optB86b-vdW gives I4 Li2 Mg1 [Imma, no. 74] (remark: doubtful: it includes the strain energy of another functional's geometry) an energy per atom referenced to the Cmmm atomic arrangement of 51.04 meV/atom.
r2SCAN gives As1 P1 S4 Y8 [Amm2, no. 38] an E_form of -1.79 eV atom⁻¹.
PBEsol gives Ni5 Sc1 [P6/mmm, no. 191] an average volume per atom of 12.3 Å3/atom. Measurements on it find a volume of 12.34 Å³/atom (diffraction).
EAM (force field) gives Fe4 Ni1 [I4/m, no. 87] a C44 of 112.1 GPa, a VRH Poisson's ratio of 0.318, a longitudinal wave velocity of the polycrystalline aggregate of 5.605 km/s, a transverse elastic wave velocity in the polycrystal of 2.898 km/s and a θD from elastic constants of 425.8 K.
EAM (force field) gives Cu2 Mo1 Ta1 Ti2 [P4mm, no. 99] a K0 of 125 GPa.
r2SCAN gives K2CuC2O6 [Fdd2] a magnetic moment per atom of 0.09 μB/atom.
SCAN gives Cl6 Cr1 Mg1 Rb1 [P312, no. 149] (lattice fixed to that of RbMgCrBr6) a magnetic moment per atom of 0.33 μB/atom.
PBEsol gives Ag1 Ga1 O1 S1 [P1, no. 1] (P1 chemical order, 55% hetero-pairs) (remark: doubtful: a label or description may not fit the structure that was computed) a median of the optical transition energies of 5.367 eV and an energy per atom referenced to the I212121 atomic arrangement of 3.558 meV/atom.
BEEF-vdW gives Ga2 Ni2 Se5 [P-3m1, no. 164] an average volume per atom of 22.2 Å3/atom.
PBEsol gives Hg1 Pb4 Se5 [R-3m, no. 166] (remark: doubtful: the gap is so narrow that the bands may be inverted) an effective mass of electrons of 0.12 m_e.
evGW0@r2SCAN gives B1 Br1 Cl1 I1 [P2_1/m, no. 11] a calculated Eg of 6.72 eV.
RS-DDH+SOC gives Li4 O1 S5 Sn2 [Cm, no. 8] a calculated lowest direct band-gap energy E_dir of 2.456 eV.